{"formula": "Ag2ZnPtO4", "sg": "P2/m", "case": "no spin", "xc": "DFT (r2SCAN)", "volume [Å³ per atom]": 13.0}
{"formula": "VPd₂LaO₆", "sg": "P4₂/nbc", "xc": "DFT (r2SCAN)", "volume [Å³ per atom]": 12.8}
{"formula": "Zn₇Mn₂Mg₃K₃SbP₈", "sg": "Cm", "xc": "DFT (r2SCAN)", "volume [Å³ per atom]": 21.4}
{"formula": "PtSi2P4", "sg": "C2/m", "case": "no spin", "xc": "r2SCAN+rVV10", "volume [Å³ per atom]": 19.0}
{"formula": "PtAu2O5", "sg": "P21/c", "xc": "DFT (r2SCAN)", "volume [Å³ per atom]": 12.5}
{"formula": "Fe₄Bi₂O₉", "sg": "R3̄c", "xc": "DFT (r2SCAN)", "volume [Å³ per atom]": 12.2, "lab value": "Fe4Bi2O9 (Pbam): volume = 13.43 Å³/atom (diffraction)"}
{"formula": "BaCo4N2", "sg": "I41/amd", "xc": "DFT (r2SCAN)", "volume [Å³ per atom]": 13.9}
{"formula": "SnZr₆Si₂", "sg": "P4/mbm", "xc": "DFT (r2SCAN)", "volume [Å³ per atom]": 20.5}
{"formula": "SbSiTe₄", "sg": "P3̄", "xc": "r2SCAN+rVV10", "volume [Å³ per atom]": 32.4}
{"formula": "FeW₇Ti₂", "sg": "P4/mmm", "xc": "DFT (r2SCAN)", "volume [Å³ per atom]": 15.5}
{"formula": "P3O7", "sg": "Pnma", "xc": "r2SCAN+rVV10", "volume [Å³ per atom]": 11.6}
{"formula": "ZrRu2O6", "sg": "P42/mnm", "xc": "DFT (r2SCAN)", "volume [Å³ per atom]": 11.4}